- ScInGa2O6 [P-3m1], -2% biaxial strain in the (10-10) plane: HSE06 calculated lowest direct band-gap energy E_dir 4.142 eV
- CrMnB8 [C2/m]: PBE average of the 12 shortest interatomic distances from the Mn site 2.152 Å
- MgNi2Sn [Fm-3m]: PBE calculated energy gap 0.0 eV
- BaSrHfZrO6 [Pmmm]: PBE calculated lowest direct band-gap energy E_dir 3.524 eV
- Mn3Ga [Pm-3n]: PW91 (remark: not the ground state; doubtful) mean density of states in a window of roughly ±0.2 eV centred on E_F 1.368 states/eV per atom, near-E_F spin polarization 29.56 %, maximum local spin moment 0.332 μ_B [experimental value: Mn3Ga (I4/mmm): ordered moment 3 μB (powder, for Mn, neutron diffraction)]
- HfPtSe4 [P2/m], +1% biaxial strain in the (100) plane: GW (G0W0@PBE) calculated lowest direct band-gap energy E_dir 1.228 eV
- FeCo3PtNi3 [Pmm2]: PBEsol net magnetization 1.3 Bohr magnetons per atom
- hexagonal cadmium(II) selenide: PBE bulk modulus B_0 45 GPa [experimental value: bulk modulus 53 GPa (wurtzite)]
- ordered Hf0.5Ti0.5B2 [P6/mmm], +1.2% uniaxial strain along [0001]: LAK mean density of states in a window of roughly ±0.2 eV centred on E_F 0.115 states/eV per atom, E_strain 1.874 meV per atom, uniaxial normal stress (compression negative) 5.065 GPa
- MgCd2ZnO4 [Cm], -0.75% uniaxial strain along [100]: MACE-MPA-0 (machine-learned potential) E_strain 0.208 meV per atom, uniaxial normal stress (compression negative) -0.611 GPa
- ordered Ta0.5Nb0.5C [R-3m], -2.25% uniaxial strain along [1-100]: PET-OMAD-S (machine-learned potential) volume per atom 11 Å^3/atom
- MoSi2-type Cr2Al: SCAN mean density of states in a window of roughly ±0.2 eV centred on E_F 0.763 states/eV per atom, avg. Fermi velocity v_F 3.079 10⁵ m/s
- ordered Hf0.8Zr0.2C [I4/mmm], +0.75% biaxial strain in the (001) plane: PBE cell parameter a 3.321 Å, lattice constant c 23.22 Å, crystal density 11.22 g/cm^3, mean NN distance 2.316 Å, shortest Zr–X distance (X in the first shell) 2.341 Å, longest center-to-vertex distance in the Zr coordination polyhedron 2.348 Å
- CaHfH6 [C2/m]: LDA cell parameter a 6.419 Å, cell parameter along the b axis 3.235 Å, lattice constant c 6.410 Å, crystal density 6.285 g/cm^3, mean NN distance 1.968 Å, β (conventional cell) 116.9 °
- ScCuS2 [P3m1], -0.8% uniaxial strain along [0001]: GW (G0W0@LDA) calculated energy gap 1.8 eV [experimental value: unstrained ScCuS2 (P3m1): band gap 2.05 eV (powder, diffuse reflection spectroscopy)]
- MgBeO2 [P3m1], +1.5% uniaxial strain along [1-100], other dimensions held: GW (G0W0@PBE) calculated lowest direct band-gap energy E_dir 6.877 eV
- PtNiAu2 [P2/m]: PBEsol (remark: doubtful) mean density of states in a window of roughly ±0.4 eV centred on E_F 0.942 states/eV per atom, near-E_F spin polarization -13.38 %
- Mn6FePd [Pm-3]: PBE (remark: not the ground state) near-E_F spin polarization 10.02 %, maximum local spin moment 1.246 μ_B, shear modulus (VRH average) 77.43 GPa, Young's modulus E in the Hill approximation 209.3 GPa, single-crystal elastic constant C11 423.1 GPa, single-crystal elastic constant C12 140.7 GPa
- MgZn2O3 [P3m1]: LDA directionally averaged hole effective mass (harmonic mean) 0.784 m₀
- InAl5N3As3 [P3m1]: PBE+D3(BJ) cell parameter a 3.266 Å, lattice constant c 21.15 Å, crystal density 4.389 g/cm^3, mean NN distance 2.091 Å, shortest Al–X distance (X in the first shell) 1.846 Å, longest center-to-vertex distance in the Al coordination polyhedron 1.995 Å
- AgLi3H8N4 [I-4]: revTPSS CBM effective mass 0.51 m₀
- BN [P-6m2], +3% biaxial strain in the (0001) plane, other dimensions held: rev-vdW-DF2 E_strain 49.63 meV per atom, mean in-plane stress σ_∥ (positive = tensile) 28.29 GPa
- Sn2GeTe3 [P-3m1], +2% biaxial strain in the (11-20) plane, other dimensions held: PBEsol mean NN distance 3.087 Å, shortest Ge–X distance (X in the first shell) 3.012 Å, longest center-to-vertex distance in the Ge coordination polyhedron 3.042 Å
- ordered SnS0.2Te0.8 [I4/mmm], +1.5% uniaxial strain along [001], other dimensions held: PBE mean NN distance 3.082 Å, shortest Te–X distance (X in the first shell) 3.161 Å, longest center-to-vertex distance in the Te coordination polyhedron 3.443 Å
- ordered Sn0.25Si0.75 [P-4m2], +1% biaxial strain in the (110) plane: PBE frequency of the lowest Γ-point optical mode (negative values denote imaginary frequencies) 100.3 1/cm
- Fe2Ru3Ni3 [Pmmm], +2.4% uniaxial strain along [010]: r2SCAN net magnetization 1.0 Bohr magnetons per atom
- ZrSSe [P3m1]: rev-vdW-DF2 shear modulus (VRH average) 24.58 GPa, Young's modulus E in the Hill approximation 59.81 GPa, single-crystal elastic constant C11 120.8 GPa, single-crystal elastic constant C12 24.95 GPa, single-crystal elastic constant C13 8.72 GPa
- Fe3Mn [P4/mmm]: LDA calculated energy gap 0.0 eV
- Al3PAs2 [P3m1], +1% biaxial strain in the (0001) plane: SevenNet-l3i5 (machine-learned potential) volume per atom 23 Å^3/atom
- TlSbPBr [R3m]: revPBE mean density of states in a window of roughly ±0.2 eV centred on E_F 0.110 states/eV per atom
- ScBN2 [Pmn2_1]: LDA calculated lowest direct band-gap energy E_dir 0.685 eV
- Mo3ReS8 [P-6m2], +3% biaxial strain in the (0001) plane: r2SCAN maximum local spin moment 0.509 μ_B